DFT results

Task: estimate the r2SCAN result for Si3Te5Se [#14] (temperature: 300).
Answer: r2SCAN Boltzmann-transport lattice thermal conductivity κl along the best-conducting direction at 300 K 0.96 W/m·K, average lattice thermal conductivity κL at 300 K without isotope scattering (Boltzmann transport equation, r2SCAN) 0.85 W/m·K, four-phonon scattering rate of heat-carrying phonons normalized to their total rate at 300 K (Boltzmann equation, r2SCAN functional) 10.1 %, phonon mean-free-path at a normalised accumulated thermal conductivity of 0.5 at 300 K (Peierls–Boltzmann equation, r²SCAN) 26.8 nm, κ_lat along the a axis at 300 K from the phonon Boltzmann equation in r2SCAN 0.91 W/m·K and b-axis lattice thermal conductivity at 300 K from the Boltzmann transport equation with r2SCAN 0.95 W/m·K

Experiment gives CoO2 (Cm) a volume of 10.12 Å³/atom (diffraction).
Task: estimate the r2SCAN+U result for CoO2 [#58].
Answer: volume per atom 8.3 Å³ per atom

Q: What does r2SCAN+U give for GeV(BO3)2 [#148]?
A: The bulk modulus is 180 GPa.

Q: What does PBEsol+DMFT at 600 K, paramagnetic give for Mg8Ni3Mn2O13 [P1] (double counting: following, kelvin: 600)?
A: The gap in the paramagnetic DMFT spectral function is 5.0 eV, the largest dynamically screened local magnetic moment along a single axis in the paramagnetic phase (DMFT) is 4.83 Bohr magnetons and the largest DMFT instantaneous on-site magnetic moment (z component) is 4.84 Bohr magnetons.

Task: estimate the Boltzmann equation in PET-MAD, on a structure that the potential relaxed and DFT didn't result for MgZnO2 [P-4m2] (temperature: 300).
Answer: coherence (tunnelling) conductivity normalised to total κL at 300 K (BTE, MLIP force constants) 0.34 %, fraction of the scattering of heat-carrying phonons arising from four-phonon (4ph) processes at 300 K in a Boltzmann transport calculation with a machine learning interatomic potential (MLIP) 5.8 %, mean free path above which phonons carry half of the heat at 300 K (Boltzmann transport, machine-learned potential) 77.4 nm, phonon thermal conductivity along a at 300 K from the BTE with MLIP force constants 43.98 W/m·K, lattice thermal conductivity κb at 300 K from BTE calculations with an ML potential 43.98 W/m·K and lattice thermal conductivity along the c axis at 300 K (BTE, MLIP) 31.86 W/m·K

Q: What does vdW-DF3-opt2 give for TcTe2 [#12]?
A: The magnetic moment is 0.00 μB per atom.

Q: What does r2SCAN+rVV10 give for Ti3MoC3 [#63]?
A: The volume per atom is 11.2 Å³ per atom.

Q: What does r2SCAN+rVV10 give for HgTe6 [#5]?
A: The density ρ is 6.87 g/cc, the energy above the lowest-energy combination of other phases is 7 meV atom⁻¹ and the atomization energy per atom is 2.27 eV atom⁻¹.

Task: estimate the r2SCAN's bands fitted to HSE06's (with spin-orbit coupling) result for Ba3CeTe7 [#44] (temperature: 600, bands: hse06, carriers: holes, doping: 19).
Answer: energy gap Eg of the band structure used, at the HSE06+SOC level 0.80 eV

Task: estimate the r2SCAN result for Ti6Be2C7 [#166].
Answer: electrical resistivity due to phonon scattering at 300 K in the direction of highest conductivity, calculated with r²SCAN 10.78 uOhm cm, maximum-to-minimum directional resistivity ratio from the r²SCAN functional 1.91, phonon contribution to the resistivity at 77 K (Ziman formula, r2SCAN meta-GGA) 0.43 uOhm cm, temperature coefficient of the phonon-limited resistivity at 300 K 0.563 % per K, Drude momentum relaxation time at T = 300 K calculated with r²SCAN 30.6 fs and Drude plasma frequency calculated with r2SCAN 3.53 eV

Task: estimate the r2SCAN result for the (20-23) facet of MgBeBN [#194].
Answer: surface formation energy 1.88 J m⁻²

Task: estimate the r2SCAN result for Sc2ZrN2Se [P-3m1].
Answer: volume per atom 14.2 Å³ per atom

Task: estimate the r2SCAN+U result for Cr4Ti5GeO18 [#1] (remark: without LO-TO splitting).
Answer: maximum zone-center phonon frequency (no LO-TO splitting) 798 cm^-1

Task: estimate the r2SCAN+rVV10 result for Bi2In2Se5 [#164].
Answer: current spin polarization P (majority minus minority) 0.00 %, rms group velocity of electrons at the Fermi energy 3.89 10⁵ m/s, smallest unscreened plasma frequency for any polarisation direction 1.01 eV, ρλ figure of merit 84.9 10⁻¹⁶ Ω m², ρλ figure of merit along the optimum axis 67.7 10⁻¹⁶ Ω m² and highest ρλ among the transport axes 172.8 10⁻¹⁶ Ω m²

Task: estimate the r2SCAN with spin-orbit coupling, by independent particles and with the shift to HSE06's gap result for LiMg6Ga2AlTe9 [Cm] (gap: HSE06, wavelength: 589, thickness: 500) (remark: rough).
Answer: absorption coefficient at 589 nm with SOC 7.02 per μm

Task: estimate the PBEsol result for the (10-11) facet of V3W [#166].
Answer: surface formation energy 3.24 J m⁻²